First-principles data

## gold indium telluride Au₂InTe₃ (Cc)
r2SCAN+rVV10 results
calculated E_gap with SO coupling: 0.00 eV

## intermetallic Zr₅Al (Cm)
r2SCAN results
real permittivity ε′ at 633 nm: -2.6
imaginary part of the dielectric constant at a wavelength of 633 nm: 24

## AgMn2Cl8 (P-1)
HSE06 results
calculated Eg^dir: 1.47 eV

## Ti3NiIr2InAl2 (Amm2)
r2SCAN results
remark: metallic, and in good metals electrons carry most of the heat
B/G: 1.98
longitudinal sound velocity: 5.68 km s⁻¹
shear sound velocity: 3.12 km s⁻¹
average acoustic velocity: 3.48 km s⁻¹
Debye temp.: 418 K
minimum lattice contribution to the thermal conductivity: 1.1 W/m·K

## Sn2Se2S (Cmc21)
r2SCAN+rVV10 results
per-atom electron population of the occupied Sn(5s) states: 1.7
normalized first moment of the occupied Sn 5s projected density of states about EF: -6.28 eV
per-atom electron population of the occupied Sn(5p) states: 1.9
per-atom electron population of the occupied Se(4p) states: 4.3
normalized first moment of the occupied Se 4p projected density of states about EF: -3.26 eV
per-atom electron population of the occupied S(3p) states: 4.5

## Sr3CaMg4 (P4/mmm)
r2SCAN results
intensity reflection coefficient at 450 nm: 59 %
intensity reflection coefficient at 550 nm: 61 %
intensity reflection coefficient at 633 nm: 55 %
intensity reflection coefficient at 650 nm: 54 %

## quadruple perovskite LaCu₃Ru₄O₁₂
HSE06 results
calculated energy gap for one spin direction: 2.73 eV

## VO₂(B)
r2SCAN+U results
relative change in magnetic moment per unit volumetric strain, (dM/M)/(dV/V): 0.38
bulk modulus B: 174 GPa
experimental value: VO2 (C2/m): bulk modulus 129.1 GPa (nanostructure, X-ray diffraction in a diamond anvil cell)